Computed values

Formula & Space group & Case & Method & Remark & Result & experimental value \\
\hline
IrLaO4 & No. 14 & - & r2SCAN & the magnetic order is undecided & total magnetic moment per atom 0.00 μ_B/atom & - \\
SrSiN2 & No. 14 & - & HSE06 & - & calculated Eg (direct) 4.22 eV; calculated Eg^SOC 4.08 eV & optical gap 4.2 eV (roughly, at an unstated temperature) \\
CuNa3Te2 & No. 214 & - & r2SCAN+rVV10 & - & total magnetic moment per atom 0.00 μ_B/atom & - \\
Zr2ON2 & No. 62 & - & PBEsol & - & E_f -2.19 eV/atom & - \\
KLaCu2Sb2S6 & Pmn21 & (120) surface & the study of adsorption in HSE06 (starting from r2SCAN+rVV10's structures) & - & adsorption energy E_ads of CO calculated with the HSE06 hybrid functional -0.78 eV & - \\
Li2CdGeO4 & I-42m & - & DD-r2SCANH with spin-orbit coupling & - & lowest direct band-to-band transition energy minus band gap in DD-r2SCANH 0.18 eV & - \\
Ru2HfAl & Fm-3m & (110) surface & r2SCAN & - & specific surface energy 2.30 J/m² & - \\
Zr24Ti8InPb18C16As & P3m1 & (0001) surface, slab: large & the study of adsorption in BEEF-vdW (on RPBE's structures) & - & BEEF-vdW ensemble standard deviation of the OH adsorption energy 0.17 eV & - \\
Hg4Ti2Hf & No. 107 & (001) surface & r2SCAN & on the second side of (001), next to Hg & H2 dissociation barrier starting from the gas-phase molecule at the r2SCAN level 1.23 eV; H2 dissociation TS energy (r2SCAN) 1.23 eV; r2SCAN dissociative adsorption energy of H2 (adjacent fragments) 0.78 eV & - \\
Al2Cu2MgCa & No. 65 & - & PBEsol & - & ρ 3.80 g/cm³; formation energy with respect to competing phases 53 meV/atom; total DOS at the Fermi energy 0.46 per eV per atom & - \\
GaOF & Pmmn & (100) surface, atoms: as cut & r2SCAN+rVV10 & - & semi-local DFT ionization potential (IP) 6.18 eV; CBM depth below vacuum (semi-local functional) 2.28 eV & - \\
SnAl2InAu2 & No. 129 & - & r2SCAN & - & E_f -0.31 eV/atom & - \\